First-principles data

formula; symmetry; functional; cell volume per atom [Å3/atom]; measured
BaFe2Se2S2; C2/m; r2SCAN; 24.7; -
rhombohedral CsAsF6; R-3m; r2SCAN; 17.5; -
Na4CoO4; P-421c; r2SCANh; 12.7; -
U3Ir2Si4; C2/m; r2SCAN; 18.9; -
tetragonal H2SiO2; P41212; r2SCAN; 10.2; -
monoclinic BePO2N; Cc; HSE06; 10.2; -
orthorhombic Eu2KF7; Cmmm; r2SCAN; 18.2; -
trigonal SrGe3As2O12; P-3; HSE06; 10.8; -
Ra2P2PoS5; P-1; r2SCAN+D4; 29.2; -
orthorhombic BiF3; -; r2SCAN+rVV10; 13.2; BiF3 (Fm-3m): volume = 12.10 Å³/atom (295 K, diffraction)
trigonal Au3RbS2; P-3m1; r2SCAN+rVV10; 26.4; -
trigonal Mo2CrRbO8; P-3m1; r2SCAN; 17.2; -
rhombohedral SnCo3O6; R3; r2SCAN+U; 10.3; -
trigonal ScLiK2F6; P-3m1; HSE06; 15.5; -
orthorhombic Ca2C3; Pnnm; r2SCAN; 17.0; -
GaSe; C2/m; HSE06+D3; 26.1; GaSe (P63/mmc): volume = 24.24 Å³/atom (diffraction)